r2SCAN+rVV10 predicts that TiW(111) [bcc (111)]/CdF2(111) has a minimum interfacial distance of 1.91 Å and a dipole-induced potential shift at the interface of -1.32 eV.
r2SCAN+rVV10 with HSE06 band edges predicts that NaInSe2(01-12) with a MgBr2(0001) overlayer has a valence band step from NaInSe2 to MgBr2 of -1.36 eV and a conduction band step from NaInSe2 to MgBr2 of 2.32 eV.
r2SCAN+rVV10 with HSE06 band edges gives Fe(111) deposited on BeS(111)A, fit 3 (remark: this method failed a lab check: a barrier's change between two metals on one substrate) a Schottky barrier to the conduction band of 1.42 eV and a Schottky barrier to the valence band of 2.65 eV.
r2SCAN+rVV10 gives Fm-3m Ir(100) on Pm-3m TiRe(100), fit 2 a W_sep of 6.12 J m-2, a minimum interfacial distance of 2.40 Å and a V_CPD of 1.01 eV.
r2SCAN meta-GGA predicts that the Cu host with Y solute at T = 500 K has a Gibbs free energy of grain boundary segregation of -1.46 eV, an E_seg at the most stable site of -1.65 eV and an excess volume per solute atom of 16.6 Å³.
r2SCAN meta-GGA predicts that Hf5Ti2CuAl (#65) has an enthalpy of formation of -0.1 eV atom⁻¹.
r2SCAN+rVV10 gives P42/mnm TaO2(100) on R-3c Al2O3(0001) (remark: this method failed a lab check: work of separation) a W_sep of 0.797 J m-2.
r2SCAN+rVV10 with HSE06 band edges gives In2Ge2O7(110) with a hexagonal BN(0001) overlayer, fit 2 a valence band step from In2Ge2O7 to BN of 2.08 eV and a conduction band step from In2Ge2O7 to BN of 3.72 eV.
r2SCAN+rVV10 predicts that PrPt2(110)/Li3Sb(110), fit 3 (remark: this method failed a lab check: work of separation) has a W_sep of 1.85 J m-2.
r2SCAN+rVV10 predicts that RuO2(100)/BaF2(111), fit 3 has a minimum interfacial distance of 2.02 Å and a dipole-induced potential shift at the interface of 2.00 eV.
the RPA on formation and cohesion (on r2SCAN's orbitals) gives YGa2 (#191) an ACFDT-RPA formation energy of -0.74 eV atom⁻¹ and a RPA atomization energy per atom of 3.98 eV atom⁻¹. Experimentally, YGa2 (P6/mmm) has a formation enthalpy of -204 kJ/mol, or -0.706 eV per atom (give or take 0.024, by direct synthesis calorimetry).
r2SCAN+rVV10 predicts that MgSe(100)/NaCl(100) has a W_sep of 0.684 J m-2, a minimum interfacial distance of 2.77 Å and a dipole-induced potential shift at the interface of 1.55 eV.